DFT results

Q: What does rev-vdW-DF2 give for ZnHf2N2S2 (R-3m)?
A: The ΔHf is -1.51 eV per atom.

Q: What does an independent-particle absorption spectrum with spin-orbit coupling (r2SCAN, with HSE06's shift) give for NbLuO3 (Ima2) (gap: HSE06, wavelength: 589, thickness: 500)?
A: The calculated optical absorption edge minus bandgap (with SOC) is 0.03 eV, the refractive index at 589 nm including spin-orbit coupling is 2.92 and the SOC-included refractive-index anisotropy Δn at 589 nm is 1.187.

Q: What does r²SCAN give for Al4GeAs2Se (P-42m)?
A: The ρ_calc is 3.65 g/cm^3 and the cohesive energy of the solid is 3.84 eV per atom.

Task: estimate the r²SCAN result for BeAcSi (P63/mmc).
Answer: highest magnetic moment on any atom 0.14 μ_B, Js 0.10 T and absolute value of the spin polarization at EF 24 %

Q: What does phonons at Γ and the response to a field (r2SCAN) give for InCdHgNaTe4 (I-4) (temperature: 600, bands: hse06, carriers: holes, doping: 19)?
A: The static relative permittivity supplied to AMSET is 13.3 and the effective polar phonon energy is 11 meV.

Q: What does r2SCAN+U give for CuBa2O3 (C2/m)?
A: The volume per atom is 17.2 Å^3/atom.

Task: estimate the r2SCAN+U result for Ag2NiTeO5 (C2/m) (remark: the magnetic order is undecided).
Answer: net magnetic moment μ 0.00 μB per atom

Task: estimate the Boltzmann transport at a constant relaxation time (r2SCAN's bands fitted to HSE06's, with spin-orbit coupling) result for NaMgSb (P4/nmm) (temperature: 900, bands: hse06, doping: 19).
Answer: CRTA Seebeck coefficient α at 900 K for 10¹⁹ cm⁻³ electron doping -451 μV K⁻¹, electron inertial (conductivity) effective mass at 900 K for n = 10¹⁹ cm⁻³ 0.47 m_0, Nv*K* for 10¹⁹ electrons/cm³ at T = 900 K 3.7, peak thermoelectric power factor (PF) for electrons at 900 K with a constant relaxation time of 10 fs 58.9 μW/(cm K²), maximum n-type power factor along the best axis at 900 K (τ = 10 fs) 72.3 μW/(cm K²) and n-type power factor anisotropy at 900 K (best-axis peak over worst-axis value at the same doping) 2.2

Q: What does r2SCAN+rVV10 give for CaMgSn2S4 (R3m)?
A: The net magnetic moment μ is 0.00 μB per atom.

Task: estimate the r²SCAN result for V3N (R-3c).
Answer: ΔHf -0.76 eV per atom

Q: What does AMSET (on HSE06's bands) give for Bi12SnO20 (I23) (wavelength: 248, thickness: 2000, diameter: 50, bias: 3, gap: HSE06, bands: hse06)?
A: The electron mobility in the photodiode is 14.5 cm²/(V s) and the μh (photodiode) is 8.9 cm²/(V s).

Task: estimate the r²SCAN result for the (100) surface plane of CaSiN2 (calcium silicon nitride) (P212121).
Answer: surface formation energy 1.91 J/m²

Q: What does PBEsol give for the (110) surface of PdHgAs (I4/mmm)?
A: The surface formation energy is 0.74 J/m².

Q: What does r2SCANh give for FePrO4 (P21/c) (remark: 4f moments left out)?
A: The net magnetic moment μ is 0.00 μB per atom.

Q: What does r²SCAN give for Tl2Te2O7 (P1)?
A: The modulus of elasticity in shear is 31 GPa and the Young modulus is 82 GPa.

Task: estimate the r²SCAN result for Al6N5 (P3m1).
Answer: ΔHf -1.36 eV per atom

Task: estimate the r2SCAN+rVV10 result for Sr5Se14 (P-4).
Answer: ρ_calc 5.10 g/cm^3, ΔE vs. competing phases 72 meV/atom and cohesive energy of the solid 3.69 eV per atom

Task: estimate the r2SCAN, from the optical spectrum result for Al4Ga4Cu3Ni (R-3m).
Answer: plasma frequency of the conduction electrons 7.66 eV

Task: estimate the HSE06 with spin-orbit coupling where it matters, over all directions result for ZrSeS2 (P21/m) (carriers: electrons).
Answer: CBM effective mass 0.59 m_0

Q: What does r²SCAN give for Be4Ni5Si2 (P-3m1)?
A: The modulus of elasticity in shear is 83 GPa and the Young modulus is 218 GPa.

Task: estimate the r²SCAN result for Nb20Bi4O13 (P4/mmm).
Answer: modulus of elasticity in shear 69 GPa and Young modulus 183 GPa

Task: estimate the r2SCAN+DMFT at 600 K with a fixed double counting result for Fe12Y11C18 (I-43m) (double counting: fixed, bands: r2scan, kelvin: 600).
Answer: electronic thermal conductivity κe in the paramagnetic state at 600 K from DMFT 6.1 W m-1 K-1

Q: What does r²SCAN give for HfRbON (Pbca)?
A: The net magnetic moment μ is 0.00 μB per atom.

Task: estimate the r2SCAN with the coupling to phonons result for ScNb2MoC3H (R3m) (spin-orbit: if heavy).
Answer: linear specific heat coefficient γel (r2SCAN, incl. any SOC correction) 9.94 mJ/(mol K²)

Q: What does r²SCAN give for LiAg2VS4 (Pmn21)?
A: The ρ_calc is 3.86 g/cm^3, the ΔE vs. competing phases is 2 meV/atom and the cohesive energy of the solid is 3.73 eV per atom.

Q: What does r2SCAN+U give for MoLaO3 (Pnma) (temperature: 300)?
A: The four-phonon contribution to the total scattering rate of heat-carrying phonons at 300 K (BTE, r2SCAN+U) is 7.0 % and the Λ50 (r2SCAN+U phonon BTE, 300 K) is 48.2 nm.

Task: estimate the rev-vdW-DF2 result for SnNH3Br2 (Cm).
Answer: net magnetic moment μ 0.00 μB per atom

Task: estimate the r²SCAN result for Li2BeF4 (FLiBe) (Cmcm).
Answer: ρ_calc 2.59 g/cm^3, ΔE vs. competing phases 18 meV/atom and cohesive energy of the solid 4.81 eV per atom

Task: estimate the r²SCAN result for InAgZr (F-43m).
Answer: net magnetic moment μ 0.00 μB per atom

Task: estimate the PBEsol result for Ga2BePt2 (P-3m1).
Answer: B0 166 GPa

In experiments on Ti4SiC3 (P63/mmc), the resistivity is 35.1 μΩ cm (in the basal plane, 293 K, thick-film limit of a Fuchs-Sondheimer fit).
Task: estimate the phonons alone in r2SCAN, at 300 K result for Ti4SiC3 MAX phase (spin-orbit: if heavy).
Answer: resistivity due to electron-phonon scattering at 300 K 26.00 uOhm cm and r2SCAN electron mean free path at 300 K, including any spin-orbit correction 7.6 nm

Task: estimate the full matrix elements in PBEsol, on HSE06's bands result for SiP (P42/m) (carriers: holes).
Answer: hole mobility calculated with full matrix elements 460 cm²/(V s)